[r2SCAN] HInO2 [Pmn21]: theoretical band gap = 2.54 eV; vs experiment: optical gap 3.7 eV (at an unstated temperature, by diffuse reflectance, on a powder)
[SCAN] monoclinic Ge1 Se1 Sn2 Te2 [Cm, no. 8] (remark: doubtful: it includes the strain energy of another functional's geometry): energy of formation = -0.20 eV/atom
[PBE] WN [P63/mmc], Ta substituting for W (site 2 of 2), 1 in 16: density of states within about 0.4 eV of the Fermi level = 0.334 states/eV per atom
[PBE+D3(BJ)] monoclinic Ga3 S1 Se2 [Cm, no. 8]: volume = 23.6 Å³/atom
[mBJ] orthorhombic Ge1 O8 Si1 Sn2 [Pmmm, no. 47]: theoretical band gap = 2.98 eV
[r2SCAN+D3(BJ)] rutile SnO2 [P42/mnm], (110) surface, 10.2 Å film: surface energy = 1.58 J/m2
[PET-OMat-S (machine-learned potential)] hexagonal MnTe (remark: not the ground state): energy of formation = -0.12 eV/atom; vs experiment: formation enthalpy -108.7 kJ/mol (powder, 298 K, EMF with liquid electrolyte)
[HSE06] ScAl3N4 [Cm]: theoretical widest gap near the Fermi level = 4.729 eV, theoretical gap between filled and empty levels = 4.729 eV